Q: What does r²SCAN+rVV10 give for Pb3HgBr6 (space group P-3m1)?
A: The net moment is 0.00 μB per atom.

Q: What does r²SCAN+rVV10 give for CrSBr (space group F-43m)?
A: The density is 4.13 g/cm³, the energy above competing phases is 34 meV/atom and the cohesive energy is 3.80 eV/atom.
Measurements on CrSBr (Pmmn) find a density of 4.148 g/cm³ (single crystal, 100 K, single-crystal XRD).

Task: estimate the DFT (PBE) result for Pd6PtAl (space group Fm-3m).
Answer: energy of formation -0.33 eV per atom

Task: estimate the DFT (PBE) result for NpOs2Si2 (space group I4/mmm).
Answer: largest atomic moment 3.38 μB, magnetisation 0.47 T, size of the spin polarisation at Fermi level 29 % and lead of parallel spins over the best other order 6 meV per magnetic atom

Q: What does r²SCAN+rVV10 give for Cs2MnI4 (space group P21/m)?
A: The net moment is 0.00 μB per atom.

Q: What does HSE06 hybrid DFT give for rutile manganese dioxide?
A: The volume is 9.1 Å³ per atom.
Experimentally, MnO2 (P42/mnm) has a volume of 9.30 Å³/atom (diffraction).

Task: estimate the DFT (PBEsol) result for ReB2-type manganese diboride.
Answer: volume 7.5 Å³ per atom
Experiment gives MnB2 (P6/mmm) a volume of 7.92 Å³/atom (diffraction).

Q: What does DFT (PBE) give for CuHgSI (space group Pna21)?
A: The net moment is 0.00 μB per atom.

Q: What does r2SCAN meta-GGA give for CaSn2Cl6 (space group Amm2)?
A: The energy of formation is -1.66 eV per atom.

Task: estimate the r²SCAN+rVV10 result for CdCo2F6 (space group Immm).
Answer: bulk modulus 135 GPa

Q: What does r2SCAN meta-GGA give for LiPt2Zn (space group P4/mmm)?
A: The energy of formation is -0.60 eV per atom.

Q: What does r2SCAN meta-GGA give for NaMgI3 (space group C2/m)?
A: The density is 3.99 g/cm³, the energy above competing phases is 39 meV/atom and the cohesive energy is 2.60 eV/atom.

Task: estimate the HSE06 hybrid DFT result for Ba5MgBi2Sb2 (space group Cm).
Answer: calculated least direct gap 1.17 eV, density 5.19 g/cm³ and energy above competing phases 58 meV/atom

Task: estimate the DFT (PBE) result for YNi2Si2 (space group I4/mmm).
Answer: calculated band gap 0.00 eV

Q: What does r2SCAN meta-GGA give for Heusler ScPd2In (space group Fm-3m)?
A: The calculated band gap is 0.00 eV.

Task: estimate the DFT (PBEsol) result for D019 Co3Pt (space group P63/mmc).
Answer: density 13.21 g/cm³ and states at Fermi level 0.61 per eV per atom

Task: estimate the r2SCAN meta-GGA result for ScRe (space group Pm-3m).
Answer: bulk modulus 160 GPa

Task: estimate the r2SCAN meta-GGA result for potassium magnesium phosphate (space group P21/c).
Answer: energy of formation -2.72 eV per atom

Q: What does r2SCAN meta-GGA give for Ni6PtSb (space group P-6m2)?
A: The largest atomic moment is 0.56 μB, the magnetisation is 0.38 T, the size of the spin polarisation at Fermi level is 66 % and the lead of parallel spins over the best other order is 9 meV per magnetic atom.

Task: estimate the a fit to the RPA's screening (on r²SCAN's bands) result for BeGa2S4 (space group I-42m).
Answer: inverse range of the screening 1.28 Å⁻¹

Q: What does r2SCAN meta-GGA give for Na3RuO4 (space group P2/c)?
A: The volume is 11.6 Å³ per atom.

Task: estimate the r2SCAN meta-GGA result for KRuO3 (space group Fd-3m).
Answer: density 4.56 g/cm³, energy above competing phases 14 meV/atom and cohesive energy 4.51 eV/atom

Task: estimate the r2SCAN meta-GGA result for KCu2F7 (space group I4/mmm).
Answer: net moment 0.00 μB per atom

Task: estimate the DFT (PBE) result for Hf2GeO6 (space group C2/c).
Answer: volume 11.1 Å³ per atom